{"formula": "Hf4NbC5(110)", "sg": "I4/mmm, tetragonal", "case": "4.6-Å-thick slab", "xc": "DFT-PBEsol", "DOS within ~0.2 eV of EF [states/eV per atom]": 0.247}
{"formula": "RbCeOSe", "sg": "Pmm2, orthorhombic", "case": "ε_biaxial = +1.2%, strain plane (001) in the ordered-cell basis", "xc": "HSE03", "largest on-site spin moment [μ_B]": 0.881}
{"formula": "VSe2", "sg": "P-3m1, trigonal", "xc": "DFT (LDA)", "remark": "not the ground state; doubtful: it includes the strain energy of another functional's geometry", "formation energy per atom [eV atom⁻¹]": -0.7}
{"formula": "fluorite-type CoSi2", "case": "Co-site Cu, substituted fraction x = 1/8", "xc": "DFT-r2SCAN", "energy of substitution [eV]": 1.2}
{"formula": "Al4N3F3", "sg": "C2, monoclinic", "xc": "PET-MAD-S 1.6+D3(BJ) (machine-learned potential)", "remark": "without LO-TO splitting", "highest Γ-point phonon frequency [cm^-1]": 861}
{"formula": "ilmenite-type LiTaO3", "sg": "R-3, rhombohedral", "case": "neutral Ta vacancy, 40-atom supercell, elemental reference states", "xc": "DFT-PBE", "defect formation energy [eV]": 16.9}
{"formula": "MgCo3O4", "sg": "C2/m", "xc": "DFT-PBEsol", "remark": "not the ground state", "DOS within ~0.2 eV of EF [states/eV per atom]": 0.717, "spin polarization near the Fermi level [%]": -97.84, "largest on-site spin moment [μ_B]": 2.490}
{"formula": "InAlO3", "sg": "P63/mmc, hexagonal", "case": "Al-site Si, substituted fraction x = 1/6", "xc": "PBE+D3(BJ)", "remark": "doubtful: it includes the strain energy of another functional's geometry", "energy of substitution [eV]": 2.6}
{"formula": "FeCoMn2(110)", "sg": "F-43m, cubic", "case": "4.0-Å-thick slab", "xc": "DFT-PBEsol", "work function [eV]": 4.5}
{"formula": "Cd2ZnSTe2", "sg": "P3m1, trigonal", "case": "Zn-site vanadium, substituted fraction x = 1/4", "xc": "RPBE", "remark": "doubtful: the moment doesn't fit the electron count, so bands are partly filled on this k-mesh", "total magnetic moment per cell [μ_B]": 2.889, "largest on-site spin moment [μ_B]": 2.635}
{"formula": "Mo4Se3S5", "sg": "Cm, monoclinic", "case": "Mo-site Sc (site 2 of 4), 25% Sc substitution", "xc": "PBE+D3(BJ)", "a-axis lattice constant [Å]": 25.16, "unit cell dimension b [Å]": 3.225, "c-axis lattice parameter [Å]": 5.736, "average nearest-neighbor distance at the 6-coordinate dopant site [Å]": 2.556, "relative change in mean atomic volume [%]": 4.167}
{"formula": "Al2GaAs3", "sg": "Cc, monoclinic", "case": "neutral Al-on-Ga antisite defect, 36-atom supercell, elemental reference states", "xc": "LAK", "remark": "doubtful: it includes the strain energy of another functional's geometry", "defect formation energy [eV]": -0.2}
{"formula": "YScAl4N6", "sg": "Cm, monoclinic", "xc": "DFT-PBE", "compression modulus [GPa]": 168}
{"formula": "face-centered cubic Rh(111)", "case": "4.4-Å-thick slab", "xc": "DFT-r2SCAN", "work function [eV]": 5.2, "measured": "work function = 5.4 eV (fcc, (111) face)"}
{"formula": "hübnerite (MnWO4)", "case": "(001) surface, 5.0-Å-thick slab", "xc": "DFT-HSE06", "theoretical energy band gap [eV]": 4.1}
{"formula": "guanajuatite (Bi2Se3)", "case": "(001) surface, 17.1-Å-thick slab", "xc": "HSE06@PBE", "theoretical energy band gap [eV]": 1.5, "measured": "bulk Bi2Se3 (tetradymite, R-3m): band gap = 0.27 eV (298 K)"}
{"formula": "alpha-Ga2O3(0001)", "sg": "R-3c, rhombohedral", "case": "4.5-Å-thick slab", "xc": "MACE-MPA-0 (machine-learned potential)", "surface energy γ [J/m2]": 1.1}
{"formula": "ZrSiC2", "sg": "R3m, rhombohedral", "case": "neutral C vacancy (next to 1 Si), biaxial ε∥ = +3.6%, (0001) plane in the ordered lattice's basis, cell size 28 atoms, μi at pure-element values", "xc": "DFT-PBE", "remark": "doubtful: it includes the strain energy of another functional's geometry", "defect formation energy [eV]": 1.2}
{"formula": "1T-ZrTe2", "case": "Te-site Bi, substituted fraction x = 1/18", "xc": "DFT (LDA)", "DOS within ~0.4 eV of EF [states/eV per atom]": 0.374}
{"formula": "orthorhombic PdSe2", "case": "neutral Se vacancy, 24-atom simulation cell, Se-rich chemical potentials", "xc": "DFT-r2SCAN", "remark": "doubtful: it includes the strain energy of another functional's geometry", "defect formation energy [eV]": 1.4}
{"formula": "BiSbTe3", "sg": "P21/m, monoclinic", "case": "free-standing 2D crystal, 1 monolayer", "xc": "DFT (LDA)", "E_vac − E_CBM [eV]": 4.6}
{"formula": "alpha-quartz GeO2", "sg": "P3221, trigonal", "case": "O-site N, 5.56% N substitution", "xc": "DFT-PBEsol", "remark": "doubtful", "largest on-site spin moment [μ_B]": 0.308}
{"formula": "SiSn", "sg": "Pmma, orthorhombic", "xc": "PET-OMat-S (machine-learned potential)", "mean atomic volume [A^3/atom]": 28}
{"formula": "Mg3Au", "case": "thin (0001)-oriented layer, ~13 Å thick, outermost Mg replaced by In", "xc": "DFT-PBE", "DOS within ~0.2 eV of EF [states/eV per atom]": 0.517}